Simulation summary

Crystal, Symmetry, Case, observed, Theory, Remark, Result
SnHf₂, I4/mmm, -, -, DFT-PBEsol, -, volume per atom 21.2 Å3/atom
Al3NP2, Imm2, -, -, DFT-PBEsol, -, volume per atom 16.4 Å3/atom
SnCdK₂Br₆, R3, -, -, evGW0@r2SCAN, -, calculated minimum direct band gap 3.970 eV
PtS, P42/m, -0.75% biaxial strain in the (001) plane, unstrained PtS (P42/mmc): optical gap 0.8 eV (298 K), LAK, -, calculated E_gap 0.54 eV
T′-lanthanum cuprate, I4/mmm, "(100) in-plane biaxial strain of -2.25%, no out-of-plane cell relaxation", -, hybrid DFT (HSE06), -, calculated E_gap 0.00 eV
TiNiSb, P63mc, -, TiNiSb (F-43m): volume 16.92 Å³/atom (diffraction), DFT (LDA), -, volume per atom 15.7 Å3/atom
In₃SbS₃, Cm, -, -, DFT-PBEsol, -, volume per atom 30.5 Å3/atom
In₂Ni, Fm3̄m, -, -, HISS, -, electronic density of states near the Fermi level (within about 0.2 eV) 0.323 states/eV per atom; mean carrier speed at the Fermi energy 13.40 10⁵ m/s; isotropic shear modulus μ (Hill approximation) 40.79 GPa; E_VRH 107.2 GPa; c11 160.2 GPa; c12 64.40 GPa
Zn₃Ca₃S₄Te₂, P3m1, -, -, DFT-PBEsol, -, volume per atom 26.9 Å3/atom
PtNb, P4/nmm, using the WPt cell parameters, -, DFT (r2SCAN), -, ⟨d_NN⟩ 2.744 Å; mean distance d_avg of the 12 nearest atoms from the Nb site 2.826 Å
Cu3TaSe2Te2, Cmm2, -, -, PET-OMAD-S (machine-learned potential), without LO-TO splitting, highest Γ-point phonon frequency 267 cm-1
Sr5Mg, R32, -, -, hybrid DFT (HSE06), doubtful: it includes the strain energy of another functional's geometry, heat of formation 0.07 eV/atom
Cs3Ag2AuCl6, C2/m, -, -, hybrid DFT (HSE06), -, "calculated minimum direct band gap 4.886 eV; isotropic shear modulus μ (Hill approximation) 1.14 GPa; E_VRH 3.25 GPa; polycrystalline Poisson's ratio ν (Hill average) 0.429; polycrystalline longitudinal elastic wave velocity v_l 1.794 km s⁻¹; speed of sound (shear waves, polycrystal) 0.634 km s⁻¹"
Ni₄PtMn, Cmmm, "[100] axis strained by +1.5%, remaining dimensions unchanged", -, DFT-PBEsol, -, lowest optical phonon frequency at Γ (imaginary shown as negative) 138.0 cm-1
Ga₃InAs₃Sb, P3m1, -, -, DFT (r2SCAN), without LO-TO splitting, highest Γ-point phonon frequency 256 cm-1
CdPbTeO6, P312, on the lattice of CdSnTeO6, -, hybrid DFT (HSE06), -, calculated minimum direct band gap 2.965 eV
Al2Ga2AsSb3, Pmm2, -, -, PET-MAD-S 1.6 (machine-learned potential), -, isotropic shear modulus μ (Hill approximation) 30.89 GPa; E_VRH 77.76 GPa; ω_max(Γ) of the simulation cell 335.0 cm-1; energy relative to the composition-weighted average of Ga₄AsSb₃ and Al₄AsSb₃ in their Pmm2 forms 4.849 meV atom⁻¹; polycrystalline Poisson's ratio ν (Hill average) 0.259; empirically estimated Vickers hardness 4.664 GPa
thortveitite (scandium disilicate), C2/m, "(100) in-plane biaxial strain of +3%, no out-of-plane cell relaxation", -, DFT-PBEsol, -, static dielectric constant κ 11.9
NiCr₄AgS₈, F4̄3m, using the AgCr₄NiSe₈ cell parameters, -, OFR2, -, max. atomic spin moment m_s 2.959 μ_B
IrMo₂Si₃, P4/mmm, +2% (110) biaxial strain, -, HSE03, -, lowest optical phonon frequency at Γ (imaginary shown as negative) 37.85 cm-1
AuRb₄I₃, Cmmm, 6 GPa, -, CAM-B3LYP, -, calculated minimum direct band gap 6.686 eV
Sc₆As₃TeSe₂, C2/m, -, -, r2SCAN+D3(BJ)-ATM+SOC, -, heat of formation -1.71 eV/atom
Al₇Lu₂Mg, P4̄m2, -, -, PET-OMat-S (machine-learned potential), without LO-TO splitting, highest Γ-point phonon frequency 416 cm-1
Sn₂NiBaGe, I4mm, -, -, DFT-PBEsol, -, K_0 69 GPa
Rb2NaAuO, P4/mmm, -, -, vdW-DF3-opt2, doubtful; without LO-TO splitting, highest Γ-point phonon frequency 411 cm-1
MgLaRu2Ge2, P4mm, -, -, hybrid DFT (HSE06), -, calculated E_gap 0.00 eV
Ru₂WNbTa₂, Cmmm, "ε_[001] = -1.5%, uniaxial", -, DFT (r2SCAN), -, electronic density of states near the Fermi level (within about 0.2 eV) 0.645 states/eV per atom; E_strain 3.050 meV atom⁻¹; longitudinal stress in uniaxial tension (+) or compression (−) -4.186 GPa
In₄La₄SeS, C2/m, -, -, DFT (r2SCAN), -, density 6.485 g/cm3; ⟨d_NN⟩ 2.952 Å; lattice constant a 15.98 Å; cell length b 4.595 Å; cell parameter along the c axis 7.961 Å; lattice angle β of the conventional cell 99.52 °
Be₃HgSe₃Te, P3m1, -, -, PET-OMat-S (machine-learned potential), without LO-TO splitting, highest Γ-point phonon frequency 525 cm-1
Zn₂AuMg, I4̄m2, -, -, DFT-PBEsol, -, intrinsic resistivity at 300 K 7.9 μΩ-cm
CuAu₃, Pm3̄m, shear strain of +3.6% between the [110] and [001] directions, -, DFT (r2SCAN), -, E_strain 1.890 meV atom⁻¹; shear component of the stress tensor 1.214 GPa
K2CdGeS4, I-4, -, -, DFT-PBEsol, -, c44 12.15 GPa